How well do first-principles methods describe Pr2NiO4 (Cmce)?

Volume. Calculations give 13.35 Å³/atom with r2SCAN+U. Measurements give 13.16 Å³/atom (diffraction).